Calculated properties

Task: estimate the DFT (r2SCAN) result for Ca₂ZrSiO₆ (P4/mmm, no. 123) (1 + 1 superlattice) (remark: doubtful).
Answer: me* 0.53 m₀

Q: What does HSE12s+SOC give for LaRuIrAsSi (P4mm) (2 + 2 superlattice)?
A: The density of electronic states g(E) within roughly 0.4 eV on either side of the Fermi level is 0.338 states/eV per atom.

Q: What does DFT (PBEsol) give for Ni₂MnFe (P4/mmm, no. 123) (1 + 1 superlattice) (remark: not the ground state)?
A: The net magnetization is 1.29 μB per atom.

Q: What does SOGGA give for Cs₂MnCdBr₆ (P-3m1, no. 164) (1 + 1 superlattice)?
A: The volume is 32.2 Å³/atom.

Q: What does DFT (r2SCAN) give for NaLiTi₂S₄ (P2/m, no. 10) (1 + 1 superlattice)?
A: The mean nearest-neighbour (NN) distance of sodium for a coordination number of 6 is 2.728 angstrom and the mean nearest-neighbour (NN) distance of lithium for a coordination number of 6 is 2.695 angstrom.

Task: estimate the DFT (PBEsol) result for Ti₄ZnGaN₂ (P-6m2, no. 187) (1 + 1 superlattice).
Answer: ΔHf -1.26 eV per atom

Q: What does PBEsol+DMFT give for Hf₂FeIr (Fm-3m, no. 225)?
A: The calculated band-gap energy is 0.00 eV.

Task: estimate the DFT (r2SCAN) result for ZrTiGe₂O₈ (I-4m2, no. 119) (1 + 1 superlattice) (remark: doubtful).
Answer: harmonic mean of the directional hole effective masses 2.267 m₀

Q: What does hybrid DFT (HSE06) give for Ti₂ZnCdMg₄ (P4/mmm, no. 123) (1 + 1 superlattice) (remark: not the ground state)?
A: The net magnetization is 0.51 μB per atom.

Task: estimate the DFT (PBEsol) result for Pd₄AgAuSn₂ (P4/nmm, no. 129) (2 + 2 superlattice).
Answer: density of electronic states g(E) within roughly 0.4 eV on either side of the Fermi level 0.404 states/eV per atom

Q: What does DFT (r2SCAN) give for Fe₂Co₄AlGa (P4/mmm, no. 123) (1 + 1 superlattice)?
A: The ΔHf is -0.35 eV per atom.

Q: What does rMS-RPBEl give for HfVSe₂S₂ (P3m1, no. 156) (4 + 4 superlattice)?
A: The net magnetization is 0.18 μB per atom.

Q: What does SevenNet-l3i5 (machine-learned potential) give for Co₈N (Fm-3m, no. 225)?
A: The ΔHf is 0.01 eV per atom.

Task: estimate the MACE-MPA-0 (machine-learned potential) result for TiNi₂SiGe (I4mm, no. 107) (1 + 1 superlattice).
Answer: ΔHf -0.55 eV per atom

Q: What does TM give for ZrV2C (Cmcm)?
A: The density of electronic states g(E) within roughly 0.4 eV on either side of the Fermi level is 0.806 states/eV per atom.

Q: What does hybrid DFT (HSE06) give for BaS3 (Aea2)?
A: The calculated band-gap energy is 2.24 eV.
As measured, BaS3 (P-421m) has a band gap of 2.51 eV (nanostructure, diffuse reflectance).

Task: estimate the hybrid DFT (HSE06) result for Hg₂Mg₄S₂Te₃Se (Cm, no. 8).
Answer: unit-cell parameter a 22.59 angstrom, b-axis lattice constant 4.366 angstrom, cell length c 7.552 angstrom, density 4.844 g cm⁻³, mean NN distance 2.593 angstrom and cell angle beta (conventional cell) 109.5 deg

Task: estimate the PET-MAD-S 1.6 (machine-learned potential) result for CVMo (P3m1, no. 156) (3 + 3 superlattice).
Answer: volume 11.7 Å³/atom

Task: estimate the DFT (r2SCAN) result for MnPtNi₆ (P4/mmm, no. 123) (1 + 1 superlattice).
Answer: density of electronic states g(E) within roughly 0.4 eV on either side of the Fermi level 0.932 states/eV per atom, spin polarisation of the electronic states near the Fermi level -61.05 % and largest atomic spin magnetic moment 3.691 Bohr magnetons

Task: estimate the DFT (LDA) result for Ta₄VWMn₂ (P4/mmm, no. 123) (1 + 1 superlattice).
Answer: density of electronic states g(E) within roughly 0.4 eV on either side of the Fermi level 0.731 states/eV per atom

Q: What does hybrid DFT (HSE06) give for ordered TiSe₀.₅S₀.₅ (P-3m1, no. 164) (4 + 4 superlattice)?
A: The calculated band-gap energy is 0.00 eV.

Task: estimate the GFN1-xTB (tight binding) result for ordered Zr₀.₅Ti₀.₅S (Pmmn, no. 59) (2 + 2 superlattice) (remark: doubtful: it relaxed to a cell whose proportions differ from the given one's by over 8%).
Answer: calculated band-gap energy 0.00 eV

Task: estimate the hybrid DFT (HSE06) result for SrMg₂AsP (Cmmm, no. 65) (1 + 1 superlattice).
Answer: calculated band-gap energy 1.08 eV

Task: estimate the DFT (r2SCAN) result for NbAs2 (C2/m).
Answer: unit-cell parameter a 9.370 angstrom, b-axis lattice constant 3.416 angstrom, cell length c 7.834 angstrom, density 7.386 g cm⁻³, mean NN distance 2.608 angstrom and cell angle beta (conventional cell) 119.5 deg
Experiment gives NbAs2 (C2/m) a = 9.354, b = 3.381, c = 7.799 Å (on the paper's own axes) and a density of 7.41 g/cm³ (monoclinic).